Simulation summary

| crystal | space group | system | functional | ΔE<sub>f</sub> [eV/atom] | expt. |
|---|---|---|---|---|---|
| Ba<sub>2</sub>RhIrN<sub>2</sub> | P4<sub>2</sub>/mnm | - | r²SCAN+rVV10 | -0.66 | - |
| Hg3Au2S4 | I222 | no spin | r²SCAN+rVV10 | -0.15 | - |
| BaReO3N | P41 | - | HSE06 | -1.82 | - |
| Tl<sub>3</sub>ScF<sub>6</sub> | C2/c | - | r2SCAN | -2.87 | - |
| GdPtGe<sub>2</sub> | Immm | - | r2SCAN | -0.92 | - |
| InAlF<sub>6</sub> | R-3 | - | r2SCAN | -3.34 | - |
| Zn<sub>2</sub>Ni<sub>3</sub>F<sub>15</sub> | P1 | - | r²SCAN+U | -1.90 | - |
| LiNd2BiO6 | P21/c | - | r2SCAN | -2.53 | - |
| NaRa<sub>2</sub>IO<sub>6</sub> | P6<sub>3</sub>/mmc | - | r2SCAN | -1.77 | - |
| tungsten oxytrichloride | P-1 | - | r²SCAN+rVV10 | -1.48 | WOCl3 (phase not stated): formation enthalpy = -694.1 kJ/mol, or -1.439 eV/atom (single crystal) |
| Ca3SnN | Pm-3m | - | r²SCAN+rVV10 | -0.99 | - |
| U2Ga2Te | R-3m | - | PBE | -0.25 | - |
| GdPt2Cd5 | Amm2 | - | r2SCAN | -0.47 | - |
| MnUF<sub>6</sub> | R-3 | - | r2SCAN | -3.56 | - |
| NiAl<sub>2</sub> | Fm-3m | - | r2SCAN | -0.45 | - |
| Mn ferrite | Imma | - | r²SCAN+U | -1.78 | MnFe2O4 (Fd-3m): formation enthalpy = -1230 kJ/mol (298 K, thermochemical tables) |